First-principles data

Experimentally, AgCl (Fm-3m) has a formation enthalpy of -0.65849 eV/atom (298.15 K). At the r2SCAN+rVV10 level, chlorargyrite (AgCl) shows a formation energy of -0.7 eV per atom.

At the PBE level, vacancy-ordered double perovskite Cs2TeI6 shows a volume of 49 Å³ per atom.

According to r2SCAN+D3, kyawthuite (BiSbO4) has an electronic permittivity of 4.98.

In experiments on ZrO2 (P21/c), a = 5.148, b = 5.203, c = 5.316 Å (on the paper's own axes). At the optB86b-vdW level, monoclinic ZrO2 (space group No. 14) shows a lattice constant a of 5.138 Å, a lattice constant b of 5.248 Å, a lattice constant c of 5.302 Å and a cell angle β of 99.20 degrees.